DFT results

compound & symmetry & system & theory & remark & result & measured \\
\hline
CaHfV2O8 & I-4m2 & - & HSE & - & V/N 12.4 Å³/atom & - \\
Y6Al2N & Fm-3m & (111) face, 11.0 Å thick film & PET-MAD-S 1.6 (machine-learned potential) & - & surface energy γ 1.11 J m-2 & - \\
CsCl-type CsH & Pm-3m & (110) face, 13.1 Å thick film & r²SCAN & doubtful: the cell, or its vacuum, may be too small for this result & conduction band minimum below the vacuum level 0.37 eV & - \\
Ta3Mo & - & slab model of the (001) surface, approximately 11 Å thick, {332} in cubic notation, with hafnium replacing the outermost tantalum & HISS & - & vacuum work function 3.52 eV & - \\
BaMg2Sb2 & P-3m1 & - & PET-OMat-S (machine-learned potential) & - & V/N 33.1 Å³/atom & volume 31.92 Å³/atom (diffraction) \\
Zr2Ti3Al3 & F222 & - & GGA-PBEsol & - & heat of formation -0.30 eV atom⁻¹ & - \\
SrPbZn2O2S2 & P3m1 & - & DFT-LDA & - & effective mass of electrons 0.27 m0 & - \\
CaTiF6 & C2/m & (100) face, 12.3 Å thick film & optB88-vdW & doubtful: this method may have relaxed the cell to another structure than the given one & conduction band minimum below the vacuum level 4.86 eV & - \\
RbCd4P2As & R-3m & Se_{P} center, dopant: Se, 12.5% & r²SCAN & - & unit cell dimension a 4.457 angstrom; lattice parameter c 36.75 angstrom; average nearest-neighbor distance at the 4-coordinate dopant site 2.805 angstrom; change in cell volume per atom 1.140 % & - \\
Sc4Mn4PbSi3 & I4mm & - & GGA-PBEsol & - & V/N 16.6 Å³/atom & - \\
MgPd2Cu & - & (110) film, about 11 Å thick, with Mn for the outermost Cu & vdW-DF & - & average DOS within approximately ±0.2 eV of the Fermi level 0.347 states/eV per atom; max. atomic spin moment m_s 4.240 μ_B & - \\
MgHg2Zn2Te5 & Imm2 & - & HSE & - & computed lowest direct band-gap energy E_dir 1.115 eV & - \\
Ti2TaCu6 & P6/mmm & (11-20) surface, 10.9 Å film & HSE & - & average DOS within approximately ±0.2 eV of the Fermi level 0.499 states/eV per atom & - \\
Cd3Zn4O7 & Cm & - & PBEsol0 & - & computed max. energy gap near E_F 2.162 eV; computed electronic gap between occupied and empty levels 2.162 eV & - \\
Ni5Ga2Si & I4/mmm & neutral Si_{Ni} center (next to 8 Ni and 4 Si), 32-atom supercell, referenced to the pure elements & r2SCAN+rVV10 & - & defect formation energy -0.26 eV & - \\
LiAuC2 & P-6m2 & (11-20) face, 5.6 Å thick film & HSE & - & computed lowest direct band-gap energy E_dir 2.546 eV & - \\